Computed values

GdGaF6 (R-3) was studied in r²SCAN, where its volume equals 15.2 Å³ per atom.
Hf7N8 (P-1) was studied in r2SCAN+rVV10, where its volume equals 12.1 Å³ per atom.
Li5As4 (C2/m) was studied in r²SCAN, where its volume equals 17.8 Å³ per atom.
Pd2CdIn2 (#164) was studied in r²SCAN, where its volume equals 19.9 Å³ per atom.
hexagonal Pd2Ge was studied in PBEsol, where its volume equals 14.7 Å³ per atom.
Within r2SCAN+rVV10, PaB4 (P4/mbm) (no spin) is found to have a volume of 10.1 Å³ per atom.
Within r2SCAN+D4, Zr3TaSe8 (#166) is found to have a volume of 25.5 Å³ per atom.
double perovskite Sr2YOsO6 was studied in r²SCAN, where its volume equals 13.8 Å³ per atom.
Within r2SCAN+rVV10, Zr6Ni23 (#225) is found to have a volume of 12.6 Å³ per atom.
Within r2SCAN+rVV10, Sr2GaSnN (#11) is found to have a volume of 25.3 Å³ per atom.
NbIrZn (#189) was studied in r²SCAN, where its volume equals 15.2 Å³ per atom.
Within r2SCAN+rVV10, chalcopyrite AuInTe2 is found to have a volume of 32.8 Å³ per atom.
Ca3Pt2 (#148) was studied in r²SCAN, where its volume equals 25.0 Å³ per atom.
1:2 ordered perovskite Ba3MgTa2O9 was studied in r2SCAN+rVV10, where its volume equals 13.6 Å³ per atom. When it is measured, the volume is 13.65 Å³/atom (diffraction).
Within r²SCAN, NaCaLuF6 (#143) is found to have a volume of 11.8 Å³ per atom.
Within r²SCAN, Ti6AlSi (#187) is found to have a volume of 16.0 Å³ per atom.